DFT results

Q: What does rev-vdW-DF2 give for SiC (P3m1) (at 2 GPa)?
A: The volume is 11 Å³ per atom.
Experimentally, SiC (R3m) at ambient pressure has a volume of 10.34 Å³/atom (diffraction).

Q: What does DFT-PBE give for Cs2TiCl6 (Fm-3m) (at 4 GPa)?
A: The volume is 26 Å³ per atom.
Experiment gives Cs2TiCl6 (Fm-3m) at ambient pressure a volume of 29.64 Å³/atom (diffraction).

Q: What does PBE+U give for Li4Cr3ZnO8 (R-3m)?
A: The volume is 9 Å³ per atom.

Q: What does DFT-r2SCAN give for CrB-type CaSi?
A: The volume is 24 Å³ per atom.
Experimentally, it has a volume of 24.22 Å³/atom (diffraction).

Q: What does GFN1-xTB (tight binding) give for ordered GaP0.5As0.5 (P3m1)?
A: The volume is 23 Å³ per atom.

Task: estimate the PET-OMat-S (machine-learned potential) result for InGaAl5As7 (Cm) (uniaxial [010] strain of -2%).
Answer: volume 24 Å³ per atom

Q: What does DFT-PBE give for bcc Co?
A: The volume is 11 Å³ per atom.
Experimentally, Co (Fm-3m) has a volume of 11.17 Å³/atom (diffraction).

Task: estimate the rev-vdW-DF2 result for Ge4Si3C3 (R3m).
Answer: volume 16 Å³ per atom

Q: What does PET-OMat-S (machine-learned potential) give for ZnTe (P63/mmc) (at 1 GPa)?
A: The volume is 24 Å³ per atom.
Experimentally, ZnTe (F-43m) at ambient pressure has a volume of 28.22 Å³/atom (diffraction).

Q: What does DFT-PBE give for Pb2TiNbO6 (P4/mmm)?
A: The volume is 13 Å³ per atom.

Q: What does revTPSS give for Sc2BC2 (I4/mmm)?
A: The volume is 12 Å³ per atom.

Task: estimate the DFT-PBEsol result for HgZn2S2Se (Imm2).
Answer: volume 22 Å³ per atom

Task: estimate the DFT-r2SCAN result for delta-TiH2 (Fm-3m).
Answer: volume 7 Å³ per atom
Experiment gives TiH2 (Fm-3m) a volume of 7.42 Å³/atom (diffraction).

Q: What does MACE-MPA-0 (machine-learned potential) give for Na2AgSn (P63/mmc)?
A: The volume is 26 Å³ per atom.

Q: What does rev-vdW-DF2 give for PdTe2 (Pa-3)?
A: The volume is 25 Å³ per atom.
As measured, PdTe2 (P-3m1) has a volume of 23.90 Å³/atom (113 K, diffraction).

Task: estimate the MACE-MPA-0 (machine-learned potential) result for cubic Ag2O (Pn-3m).
Answer: volume 19 Å³ per atom
As measured, it has a volume of 17.98 Å³/atom (diffraction).